NaIF6 (space group R-3) | vdW-DF-C09 | volume 14.4 Å^3/atom
Zn5Se3STe (space group Cm), (001) biaxial strain, ε = +1% | r²SCAN | calculated lowest direct bandgap 1.523 eV
WAl5 (space group R-3c) | GGA-PBEsol | e-ph resistivity at 300 K (I ∥ ab) 18.01 μΩ cm | phonon contribution to the c-axis resistivity at 300 K 19.32 μΩ cm | e-ph coupling constant 0.274 | electronic MFP λ_e (T = 300 K) 12.14 nm
In4As3Bi (space group P-43m) | GAM (remark: without LO-TO splitting) | maximum zone-center phonon frequency (no LO-TO splitting) 170 cm⁻¹
1T-platinum ditelluride | GGA-PBEsol | volume 24.2 Å^3/atom [lab value: volume = 24.43 Å³/atom (diffraction)]
Mg3Pt6CoNi2 (space group C2/m) | GGA-PBEsol (remark: without LO-TO splitting) | maximum zone-center phonon frequency (no LO-TO splitting) 369 cm⁻¹
Bi2Sb2S3Te3 (space group R-3m) | rVV10 | formation enthalpy -0.29 eV per atom
Fr2SbIBr4 (space group I4mm) | GGA-PBEsol | single-crystal elastic constant C13 7.63 GPa | single-crystal elastic constant C33 14.51 GPa | single-crystal elastic constant C44 7.06 GPa | Voigt-Reuss-Hill Poisson ratio ν_VRH 0.264 | longitudinal wave velocity of the polycrystalline aggregate 1.821 km s⁻¹ | transverse sound velocity v_t of the polycrystalline aggregate 1.032 km s⁻¹
Ga3AlBP5 (space group R3m), uniaxial [11-20] strain of -2.25% | HSE | calculated lowest direct bandgap 1.473 eV | strain energy per atom 4.586 meV atom⁻¹ | uniaxial stress σ (positive in tension) -3.535 GPa
lutetium tantalate (space group Cmcm), with the lattice vectors of LuVO4 | HSE | calculated lowest direct bandgap 5.863 eV
HfZrS3Te (space group P3m1), +1.5% biaxial strain parallel to (0001), zero out-of-plane strain | optB88-vdW | density of states within about 0.2 eV of the Fermi energy 0.210 states/eV per atom | strain energy per atom 4.638 meV atom⁻¹ | average in-plane normal stress (+ tensile, − compressive) 2.020 GPa
B2PAs (space group P-4m2), +1.5% shear strain between [100] and [001] | GGA-PBEsol | strain energy per atom 1.465 meV atom⁻¹ | σ_shear 2.485 GPa
Hf2NbN3 (space group Immm) | rev-vdW-DF2 | density of states within about 0.2 eV of the Fermi energy 0.300 states/eV per atom
Na3TeO3F3 (space group R3), at 12 GPa | HSE | volume 11.4 Å^3/atom
Mg2ScPt3 (space group P4/mmm) | LDA (remark: doubtful: it includes the strain energy of another functional's geometry) | formation enthalpy -1.02 eV per atom
LiVCoAl (space group F-43m), (001) biaxial strain, ε = +1.2% | B1WC | calculated lowest direct bandgap 1.497 eV | strain energy per atom 2.842 meV atom⁻¹ | average in-plane normal stress (+ tensile, − compressive) 3.554 GPa